According to LDA, a (010)-oriented film of SrCaH₄ (ca. 14 Å thick, in the ordered crystal's own setting, outermost H sites occupied by Cl) has a theoretical min. direct gap of 3.124 eV.
At the PBE0@PBE level, a (0 0 1) slab of CsBSe₃ (space group P2₁/c, No. 14) (5.9 Å thick) shows a theoretical min. direct gap of 3.374 eV.
According to HSE06, a freestanding sheet of ZrSSe (space group P-3m1, No. 164) (layer count 3) has a theoretical min. direct gap of 1.979 eV.
At the PBE level, a (11-20) slab of SnSi₂Ge₃ (space group P3m1, No. 156) (H-terminated 6.1 Å slab) shows a theoretical min. direct gap of 1.477 eV.
According to HSE06, a (0001) slab of beta-tin(IV) nitride (8.6 Å thick) has a theoretical min. direct gap of 1.055 eV. Measurements on bulk Sn3N4 (Fd-3m) find a band gap of 1.6 eV (powder, soft X-ray absorption and emission spectroscopy).
At the r²SCAN+D3(BJ)-ATM level, Hf₃SSe₅ (space group Cm, No. 8) shows a theoretical min. direct gap of 0.970 eV.
According to PBEsol, a (11-20) slab of SrAs₂O₆ (space group P-31m, No. 162) (4.9 Å thick) has a theoretical min. direct gap of 3.199 eV.
At the HSE06 level, In₂TeSe (space group R3m, No. 160) shows a theoretical min. direct gap of 0.701 eV.
At the HSE06@PBE level, a (11-20) slab of GaAlN₂ (space group P3m1, No. 156) (4.7 Å thick) shows a theoretical min. direct gap of 2.831 eV.
At the HSE06@PBE level, the (100) surface of In5P4As (space group Imm2) (6.4 Å film) shows a theoretical min. direct gap of 1.424 eV.
At the PBE+D3 level, a (11-20) slab of CSi₃ (space group R3m, No. 160) (3.4 Å thick) shows a theoretical min. direct gap of 1.068 eV.
At the WC level, a (11-20) slab of InAlO₃ (space group R3m, No. 160) (8.1 Å thick) shows a theoretical min. direct gap of 1.565 eV.
According to r²SCAN, a (11-20) slab of LaAgO₂ (space group P6₃/mmc, No. 194) (5.8 Å thick) has a theoretical min. direct gap of 2.456 eV.
According to HSE06, the (100) surface of InGa4As5 (space group I-4) (4.6 Å film) has a theoretical min. direct gap of 1.008 eV. As measured, Ga0.8In0.2As (alloy, F-43m) has a band gap of 1.13 eV (film, 300 K, direct, epitaxial single crystal on (100) GaAs, n = 1e17 to 1e18 cm-3, electroreflectance).
According to LDA, a freestanding sheet of GeSiO₃ (space group R-3, No. 148) (layer count 2) has a theoretical min. direct gap of 3.705 eV.
At the HSE06@PBE level, a freestanding sheet of orthorhombic germanium(II) sulfide (space group Pnma, No. 62) (layer count 3) shows a theoretical min. direct gap of 2.031 eV. Experiment gives bulk GeS (Pnma) a smallest direct gap of 1.59 eV (single crystal, 295 K, photoreflectance).